DFT results

With r2SCAN, we obtain for Al$_{2}$B$_{4}$N$_{5}$Sb (No. 8) (remark: doubtful: so small a gap may close between the k-points) a calculated band gap E$_{g}$ of 0.04 eV.
Calculations on a free-standing 2D crystal of HfSnS$_{4}$ with PBE yield an electron affinity (EA) of 6.32 eV.
Calculations on TaCu (No. 187) with MACE-MPA-0 (machine-learned potential) yield a c$_{44}$ of 23.06 GPa.
Calculations on IrCo2Cu2Al10 (P4mm) with PBEsol yield an atomic volume of 15.6 Å³ per atom.
With PET-OMat-S (machine-learned potential), we obtain for NiCrP (No. 189) an atomic volume of 11.7 Å³ per atom.
With r2SCAN, we obtain for cubic Mg$_{2}$Sn (remark: without LO-TO splitting) a highest-frequency Γ mode without LO–TO splitting of 224 cm^-1. Experiment gives it a highest zone-centre phonon of 221 cm⁻¹ (antifluorite, ceramic, 300 K, Raman spectroscopy).
With PET-OMat-S (machine-learned potential), we obtain for Ga$_{2}$AlAs$_{3}$ (No. 8) (remark: without LO-TO splitting) a highest-frequency Γ mode without LO–TO splitting of 359 cm^-1.
Calculations on W$_{2}$Ta$_{2}$Se$_{7}$Te (No. 6) with SCAN (remark: doubtful: it includes the strain energy of another functional's geometry) yield a ΔE$_{f}$ of -0.59 eV per atom.